First-principles data

Sc2W2BC2 (P1) (-0.8% biaxial strain in the (001) plane) was studied in r2SCAN, where its longest C bond length in the first coordination shell equals 2.365 Å and its (001) out-of-plane strain equals 0.358 %.

Within PBEsol, V8CrFe3 (C2/m) is found to have a cell volume per atom of 11.9 Å^3/atom.

Ba2CaSeO6 (Fm-3m) was studied in r2SCAN, where its calculated direct band gap equals 3.000 eV.

AgZn2ScSe4 (Pm) was studied in PET-OMat-S (machine-learned potential), where its cell volume per atom equals 25.9 Å^3/atom.

bismuth monosulfide (P-3m1) was studied in r2SCAN+D3(BJ), where its length of lattice vector a equals 4.093 Å, its lattice parameter c equals 22.79 Å, its crystallographic density D_x equals 7.263 g cm⁻³, its mean NN distance equals 2.821 Å, its shortest Bi nearest-neighbour distance equals 2.732 Å and its longest Bi bond length in the first coordination shell equals 2.997 Å. In the lab, BiS (phase not stated) shows a density of 7.7 g/cm³.

Within SevenNet-0 (machine-learned potential), MnMoCo6Ga4 (I4/mmm) is found to have a shear modulus (VRH average) of 45.51 GPa, a modulus of elasticity (Hill average) of 125.7 GPa, an elastic stiffness constant C11 of 265.6 GPa, an elastic stiffness constant C12 of 100.1 GPa, an elastic stiffness constant C13 of 162.8 GPa and an elastic stiffness constant C33 of 200.2 GPa.

Within MACE-MPA-0 (machine-learned potential), platinum dialuminide (I4/mmm) is found to have a cell volume per atom of 15.3 Å^3/atom. Experiment gives PtAl2 (Fm-3m) a volume of 17.20 Å³/atom (diffraction).

half-Heusler hafnium nickel tin (F-43m) was studied in WC, where its cell volume per atom equals 18.4 Å^3/atom. In experiments on HfNiSn (F-43m), the volume is 18.77 Å³/atom (diffraction).

Within SevenNet-0 (machine-learned potential), ScPtAu7 (Imm2) is found to have a lowest zone-centre optic mode frequency (negative when imaginary) of 45.32 1/cm.

tungsten disilicide (Pnma) (biaxial ε_∥ = -0.8%, (001) plane) was studied in rev-vdW-DF2, where its calculated bandgap equals 0.00 eV. Measurements on WSi2 (hexagonal, P6222) find a band gap of 0.4 eV (film, from temperature dependence of resistivity, resistivity versus temperature).

Within r2SCAN, PdIn5 (P4/mmm) (uniaxial [110] strain of -1.5%) is found to have a cell volume per atom of 25.0 Å^3/atom.

Within r2SCAN, Ru2AgCu3 (Amm2) (+3% [001] uniaxial strain, lateral dimensions fixed) is found to have a DOS near E_F (about ±0.2 eV) of 1.070 states/eV per atom, a total energy per atom referenced to zero strain of 7.989 meV/atom and a uniaxial stress (tension positive) of 5.950 GPa.